Calculated properties

Within PBEsol, Nb2W5 in C2/m is found to have a calculated electronic band gap of 0.0 eV.

When ZnTe (P63mc) is measured, the band gap is 2.3 eV (nanostructure, micro-photoluminescence of single nanowires at room temperature). Within HSE06@PBE, the (10-10) surface of wurtzite ZnTe in P63mc (3.8 Å film) is found to have a calculated electronic band gap of 2.9 eV.

In experiments on bulk C (phase not stated), the band gap is 5.5 eV (indirect). Within HSE06@PBE, the (10-11) surface of carbon in R-3 (H-capped slab of thickness 10.2 Å) is found to have a calculated electronic band gap of 3.9 eV.

ordered Mg0.5Zn0.25Hg0.25Se0.25Te0.75 in Pm was studied in PBEsol, where its calculated electronic band gap equals 0.2 eV.

Measurements on bulk OsP2 (C18, Pnnm) find a band gap of 1.2 eV. Within HSE06, the (010) surface of marcasite-type osmium diphosphide (8.8 Å slab) is found to have a calculated electronic band gap of 0.7 eV.

Experimentally, bulk NiSi (Pnma) has a band gap of 0 eV (metallic, no gap). The (110) surface of B20 nickel monosilicide (9.5 Å slab) was studied in r2SCAN, where its calculated electronic band gap equals 0.0 eV.

Experiment gives bulk As2Se3 (amorphous) an optical gap of 1.8 eV (bulk glass). A 2D slab of arsenic triselenide in R-3m (1-layer slab) was studied in PBE+D3(BJ), where its calculated electronic band gap equals 0.7 eV.

Measurements on Pt (Fm-3m) find a band gap of 0 eV (a metal, no gap). Within LDA (VWN)+SOC, platinum in Fm-3m is found to have a calculated electronic band gap of 0.0 eV.

A 2D slab of ordered Si0.5Ge0.5As0.5P0.5 was studied in PBE, where its calculated electronic band gap equals 1.6 eV.

Pb3ZrTi2O9 in Pm was studied in optB86b-vdW, where its calculated electronic band gap equals 2.1 eV.

LiBeAs in P4/nmm was studied in PBEsol+D3(BJ), where its calculated electronic band gap equals 0.9 eV.

ordered Ge1.5Si1.5N4 in Pm was studied in PBEsol, where its calculated electronic band gap equals 3.3 eV.